First-principles data

According to DFT (PBEsol), the 8-formula-unit perovskite CaTiO3 cell containing 1 Ca in place of Ti and 1 vacant O site (lowest-energy configuration found, zero stress, space group P1, pseudocubic axes with a ≤ b ≤ c) (remark: not checked against measurements) has a unit-cell edge length a of 3.833 angstrom, a b-axis length of 3.845 angstrom, a length of lattice vector c of 3.864 angstrom, a formula-unit volume of 56.92 Å3, an average inter-octahedral bond angle at the shared anions of 151.7 deg and a greatest deviation of any interaxial angle from 90° of 1.5 deg.
At the DFT (PBEsol) level, polar orthorhombic (Pca21) Hf0.5Zr0.5O2 with Mg on 3.12% of the cation sites and compensating vacancies on 1.56% of the O sites ((001) film at -3% biaxial strain, one quasi-random Zr16Hf15MgO63 cell) (remark: not checked against measurements) shows a unit-cell edge length a of 5.077 angstrom, a b-axis lattice constant of 4.882 angstrom and a unit-cell dimension along the c axis of 5.175 angstrom.
At the DFT (LDA) level, layered hexagonal (held flat) GaN with Er on 25% of the cation sites (stress-free, one quasi-random Ga36Er12N48 cell) (remark: not checked against measurements) shows a unit-cell edge length a of 3.446 angstrom and a unit-cell dimension along the c axis of 4.672 angstrom.
At the DFT (r2SCAN) level, lutetium-doped Al0.67Sc0.33N, hexagonal BN-like polymorph with planarity enforced, 12.5% cation-site doping (zero stress, one Al26Sc16Lu6N48 special quasirandom structure (SQS)) (remark: not checked against measurements) shows a unit-cell edge length a of 3.503 angstrom and a unit-cell dimension along the c axis of 4.398 angstrom.
At the DFT (r2SCAN) level, La-doped wurtzite GaN with La on 8.33% of cation sites ((0001) epitaxial film, +2% biaxial strain, alloy modeled by one Ga44La4N48 SQS) (remark: not checked against measurements) shows a unit-cell edge length a of 3.321 angstrom and a unit-cell dimension along the c axis of 5.198 angstrom.
According to DFT (r2SCAN), rocksalt-structured Al0.83Sc0.17N with substitutional Lu at a cation fraction of 12.5% (zero stress, one Al34Sc8Lu6N48 special quasirandom structure (SQS)) (remark: not checked against measurements) has a unit-cell edge length a of 4.243 angstrom.
According to DFT (r2SCAN), polar orthorhombic (Pca21) ZrO2 with La on 6.25% of the cation sites and F on 3.12% of the anion sites (stress-free, one quasi-random Zr30La2O62F2 cell) (remark: not checked against measurements) has a unit-cell edge length a of 5.326 angstrom, a b-axis lattice constant of 5.115 angstrom and a unit-cell dimension along the c axis of 5.145 angstrom.
At the r2SCAN+rVV10 level, Hf0.5Zr0.5O2:Be (Pca2₁, 3.12% cation-site substitution, 1.56% of O sites vacant for charge balance) ((001) epitaxial film, +2% biaxial strain, alloy modeled by one Zr16Hf15BeO63 SQS) (remark: not checked against measurements) shows a unit-cell edge length a of 5.349 angstrom, a b-axis lattice constant of 5.139 angstrom and a unit-cell dimension along the c axis of 5.024 angstrom.
At the DFT (r2SCAN) level, yttrium copper phosphide (YCuP2) (P4/nmm, tetragonal) shows a lattice parameter along the a axis of 3.716 angstrom and a length of lattice vector c of 9.770 angstrom.
At the r2SCAN+rVV10 level, In-doped wurtzite Ga0.75Sc0.25N with In on 12.5% of cation sites (zero stress, one Ga30Sc12In6N48 special quasirandom structure (SQS)) (remark: not checked against measurements) shows a unit-cell edge length a of 3.310 angstrom and a unit-cell dimension along the c axis of 5.261 angstrom.
At the DFT (PBEsol) level, wurtzite Al0.67Sc0.33N with In on 8.33% of the cation sites (stress-free, one quasi-random Al28Sc16In4N48 cell) (remark: not checked against measurements) shows a unit-cell edge length a of 3.296 angstrom and a unit-cell dimension along the c axis of 5.061 angstrom.
At the DFT (r2SCAN) level, PtPb2 (I4/mcm) shows a lattice parameter along the a axis of 7.011 angstrom and a length of lattice vector c of 5.817 angstrom.
At the DFT (r2SCAN) level, lutetium-doped AlN, hexagonal BN-like polymorph with planarity enforced, 8.33% cation-site doping (film constrained in plane to the (0001) net of the wurtzite phase, equibiaxial strain -2%, alloy modeled by one Al44Lu4N48 SQS) (remark: not checked against measurements) shows a unit-cell edge length a of 3.097 angstrom and a unit-cell dimension along the c axis of 4.633 angstrom.
At the hybrid DFT (HSE06) level, wurtzite ZnO with Na on 8.33% of the cation sites and Ga on 8.33% of the cation sites (stress-free, one quasi-random Zn40Na4Ga4O48 cell) (remark: not checked against measurements) shows a unit-cell edge length a of 3.272 angstrom and a unit-cell dimension along the c axis of 5.243 angstrom.
At the DFT (LDA) level, polar Pca2₁ Hf0.5Zr0.5O2 with cation-site fractions of 6.25% Ca and 12.5% Nb (zero stress, one Hf13Zr13Nb4Ca2O64 special quasirandom structure (SQS)) (remark: not checked against measurements) shows a unit-cell edge length a of 5.200 angstrom, a b-axis lattice constant of 4.990 angstrom and a unit-cell dimension along the c axis of 5.020 angstrom.
At the DFT (r2SCAN) level, the Ca-Ni-Ga compound CaNiGa2 (Cmcm, orthorhombic) (axes a < c < b) shows a lattice parameter along the a axis of 4.009 angstrom, a cell length b of 10.398 angstrom and a length of lattice vector c of 6.896 angstrom. As measured, it has a = 4.058, b = 10.364, c = 6.959 Å (293 K, diffraction, on the paper's own axes).
According to RPBE, B19 MgCd (lattice parameters b < a < c) has a lattice parameter along the a axis of 5.130 angstrom, a cell length b of 3.299 angstrom and a length of lattice vector c of 5.344 angstrom. When MgCd (Pmma) is measured, a = 5 Å (oP4, on the paper's own axes).
At the DFT (r2SCAN) level, polar orthorhombic (Pca21) Hf0.5Zr0.5O2 with Al on 18.8% of the cation sites and compensating vacancies on 4.69% of the O sites (stress-free, one quasi-random Hf13Zr13Al6O61 cell) (remark: not checked against measurements) shows a unit-cell edge length a of 5.201 angstrom, a b-axis lattice constant of 4.984 angstrom and a unit-cell dimension along the c axis of 5.080 angstrom.
At the DFT (r2SCAN) level, yttrium rhodium silicide (YRh3Si2) (P6/mmm, hexagonal) shows a lattice parameter along the a axis of 5.495 angstrom and a length of lattice vector c of 3.640 angstrom.
At the DFT (PBEsol) level, GaN in the flat-layer P6_3/mmc-type hexagonal structure (planarity imposed), with Zn on 8.33% and Zr on 8.33% of cation sites (zero stress, one Ga40Zn4Zr4N48 special quasirandom structure (SQS)) (remark: not checked against measurements) shows a unit-cell edge length a of 3.348 angstrom and a unit-cell dimension along the c axis of 4.732 angstrom.
At the DFT (LDA) level, rocksalt-structured Ga0.75Sc0.25N with substitutional La at a cation fraction of 4.17% (zero stress, one Ga34Sc12La2N48 special quasirandom structure (SQS)) (remark: not checked against measurements) shows a unit-cell edge length a of 4.389 angstrom.
According to r2SCAN+rVV10, w-Al0.583Y0.417N with a 180° domain wall on (11-20) (armchair polarity-inversion boundary, single sample of random alloy occupancy over 240 sites) has a lattice parameter a of a single domain of 3.420 angstrom and a c-axis length of the single-domain crystal of 5.166 angstrom.
At the r2SCAN+rVV10 level, wurtzite AlN co-doped with Be on 2.08% of cation sites and O on 2.08% of anion sites (zero stress, one Al47BeN47O special quasirandom structure (SQS)) (remark: not checked against measurements) shows a unit-cell edge length a of 3.101 angstrom and a unit-cell dimension along the c axis of 4.961 angstrom.
According to DFT (r2SCAN), the Li-Pt-Ga compound Li2PtGa (F-43m, cubic) has a lattice parameter along the a axis of 6.0133 angstrom. In experiments on it, a = 6.069 Å (diffraction).